In the lab, InSe (R3m) shows a formation enthalpy of -118 kJ/mol (at 298 K). PBE gives rhombohedral indium monoselenide (remark: doubtful: it includes the strain energy of another functional's geometry) a formation energy of -0.51 eV per atom.